Calculated properties

HfCrAgS$_4$ (P2/m) by DFT-r2SCAN → calculated dE_g^dir/d ln V 3.72 eV, d(log moment)/d(log volume) 0.18, bulk modulus under hydrostatic loading 56.4 GPa
ZnCaSrSbAs (Cmc2$_1$) by r2SCAN+rVV10 → calculated dE_g^dir/d ln V -1.46 eV, bulk modulus under hydrostatic loading 45.4 GPa
C12H10Dy2O16 (P-1) by r2SCAN+rVV10 (remark: 4f levels left out) → calculated dE_g^dir/d ln V 0.13 eV, bulk modulus under hydrostatic loading 37.1 GPa
ZnSr$_2$O$_3$ (Immm) by DFT-r2SCAN → calculated dE_g^dir/d ln V 2.47 eV, bulk modulus under hydrostatic loading 99.8 GPa
Ba$_2$SiSe$_5$ (Cm) by r2SCAN+rVV10 → calculated dE_g^dir/d ln V 2.67 eV, bulk modulus under hydrostatic loading 31.5 GPa
indium oxide (Pnma) by DFT-r2SCAN → calculated dE_g^dir/d ln V -5.43 eV, bulk modulus under hydrostatic loading 87.1 GPa; vs observed: In2O3 (Ia-3): bulk modulus = 184 GPa (powder, synchrotron XRD in diamond anvil cell at room temperature)
MoW$_3$Se$_2$S$_6$ (P$\bar{6}$m2) by r2SCAN+rVV10 → calculated dE_g^dir/d ln V -2.01 eV, bulk modulus under hydrostatic loading 40.7 GPa
C$_{10}$H$_6$O$_4$ (Fdd2) by r2SCAN+rVV10 → calculated dE_g^dir/d ln V 0.88 eV, bulk modulus under hydrostatic loading 14.6 GPa
Al$_2$InBiS$_6$ (C2/c) by DFT-r2SCAN → calculated dE_g^dir/d ln V -1.77 eV, bulk modulus under hydrostatic loading 67.4 GPa
BiVO3 (P21/c) by r2SCAN+U → calculated dE_g^dir/d ln V 1.73 eV, d(log moment)/d(log volume) 0.24, bulk modulus under hydrostatic loading 178 GPa; vs observed: BiVO3 (Pm-3m): bulk modulus = 165 GPa (synchrotron powder XRD on decompression in a diamond anvil cell)
SrBaSiS$_4$ (P2$_1$/m) by r2SCAN+rVV10 → calculated dE_g^dir/d ln V 0.25 eV, bulk modulus under hydrostatic loading 36.9 GPa
BaZr(PO4)2 (P-3m1) by DFT-r2SCAN → calculated dE_g^dir/d ln V 0.20 eV, bulk modulus under hydrostatic loading 64.6 GPa